compound & space group & case & functional & remark & result & expt. \\
\hline
GaAl$_{2}$N$_{3}$ & I$\bar{4}$m2, No. 119 & under an applied pressure of 6 GPa & RS-DDH & - & calculated band gap 4.93 eV & GaAl2N3 (alloy, P63mc): band gap = 4.87 eV (film, optical transmittance and reflectance) \\
Cd$_{3}$WN$_{4}$ & I$\bar{4}$2m, No. 121 & - & DFT (PBEsol) & doubtful & hole mass (harmonic mean over directions) 0.843 m_e & - \\
Cd3Be3S2Se4 & P3m1 & - & DFT (PBEsol) & without LO-TO splitting & highest zone-center phonon frequency 594 cm⁻¹ & - \\
delafossite CuGaO$_{2}$ & - & under an applied pressure of 7.5 GPa & DFT (r2SCAN) & - & volume 10.4 Å³ per atom & CuGaO2 (R-3m) at ambient pressure: volume = 11.32 Å³/atom (diffraction) \\
SnGe4Se2Te3 & Cm & - & DFT (PBEsol) & - & bulk modulus 43 GPa & - \\
alpha-Ta2C & P-3m1 & - & MS-PBEl & - & volume 13.7 Å³ per atom & volume = 13.77 Å³/atom (293 K, diffraction) \\
MnP-type PdSi & Pnma & -2% biaxial strain in the (001) plane & DFT (PBEsol) & without LO-TO splitting & highest zone-center phonon frequency 395 cm⁻¹ & - \\
Ca$_{2}$La$_{4}$Pd$_{5}$Pt & I4/mmm, No. 139 & - & HISS & - & volume 24.3 Å³ per atom & - \\
AgCuIn$_{2}$Se$_{4}$ & I$\bar{4}$, No. 82 & [001]–[100] shear strain: +4.5% & DFT (r2SCAN) & doubtful: the gap is so narrow that the bands may be crossed or inverted & calculated band gap 0.07 eV & AgCuIn2Se4 (alloy, I-42d): band gap = 1.14 eV (film, optical absorption) \\
RuNi$_{2}$Cu & P$\bar{6}$m2, No. 187 & - & r²SCAN+rVV10 & - & resistivity times mean free path, ρλ (in the basal plane) 6.228 10⁻¹⁶ Ω m²; resistivity times mean free path, ρλ (along c) 6.944 10⁻¹⁶ Ω m² & - \\
BaZnO$_{2}$ & Cmcm, No. 63 & under an applied pressure of 8 GPa & rigid-ion Morse (force field) & without LO-TO splitting & highest zone-center phonon frequency 822 cm⁻¹ & - \\
ordered Mg$_{0.25}$Hg$_{0.75}$Se$_{0.75}$Te$_{0.25}$ & P3m1, No. 156 & - & DFT (r2SCAN) & - & volume 30.2 Å³ per atom & - \\
Nb$_{2}$CN & P3m1, No. 156 & - & DFT (r2SCAN) & - & volume 13.6 Å³ per atom & - \\
TiIr2 & Cmmm & - & hybrid DFT (HSE06) & - & density of states within about 0.2 eV of the Fermi level 0.431 states/eV per atom & - \\
ordered Mg$_{0.5}$Hg$_{0.5}$F$_{2}$ & P4/mmm, No. 123 & - & DFT (r2SCAN) & - & median energy of the optical transitions 11.55 eV & - \\
AgCuIn$_{2}$Te$_{4}$ & I$\bar{4}$2m, No. 121 & biaxially strained by +1% in the (001) plane & hybrid DFT (HSE06) & - & calculated band gap 0.67 eV & - \\